zinc-blende ZnS, (110) face, 15.1 Å thick film by PBE0@PBE => electron affinity χ 2.98 eV; vs experiment: electron affinity 3.8 eV ((110) face, photoemission ionisation energy minus band gap)
In2AlP3 in I-4m2, no. 119, (100) face, 8.1 Å thick film by PBEsol => electron affinity χ 4.17 eV
AlSb in F-43m, no. 216, (110) face, 15.2 Å thick film by PBE => electron affinity χ 4.12 eV; vs experiment: electron affinity 3.65 eV (single crystal, (110) face, photoelectric threshold minus gap)
HfO2, neutral vacancy on the O sublattice in a sheet, 36 atoms per supercell by HSE06 (remark: doubtful) => electron affinity χ 2.94 eV
Ta2AsP in Imm2, no. 44, (010) face, 3.4 Å thick film by PBE => electron affinity χ 4.74 eV
TiSSe in P6_3mc, no. 186, 2D sheet, 2L by PBE+D3(BJ) (remark: doubtful) => electron affinity χ 5.87 eV
GeSb2Se4 in R3m, no. 160, 2D sheet, 1 layer thick by r2SCAN (remark: doubtful) => electron affinity χ 5.53 eV
CdO in F-43m, (110) surface, 7.2 Å film by r2SCAN => electron affinity χ 4.97 eV
ferroelectric LiNbO3, (11-20) face, 10.1 Å thick film by HSE06@PBE => electron affinity χ 3.06 eV; vs experiment: LiNbO3 (R3c): electron affinity 1.5 eV
YCl3 in C2/m, no. 12, 2D sheet, 2L by HSE06@PBE => electron affinity χ 2.86 eV
Si in Ia-3, no. 206, (001) face, H-passivated thin film, t = 6.7 Å by rev-vdW-DF2 => electron affinity χ 3.56 eV
In3Se2S in Cm, no. 8, 2D sheet, 1 layer thick by HSE06@PBE (remark: doubtful) => electron affinity χ 4.06 eV
orthorhombic LiGaS2, (010) face, 11.8 Å thick film by LDA => electron affinity χ 3.78 eV
SnPbS2 in P4/mmm, no. 123, (110) face, 8.7 Å thick film by PBEsol => electron affinity χ 3.64 eV
K4ZnP2 in R-3m, no. 166, (11-20) face, 8.5 Å thick film by LAK => electron affinity χ 2.39 eV
ZnO, (110)-oriented film, thickness ~10 Å, Mg replacing the outermost Zn atoms by PBE => electron affinity χ 3.80 eV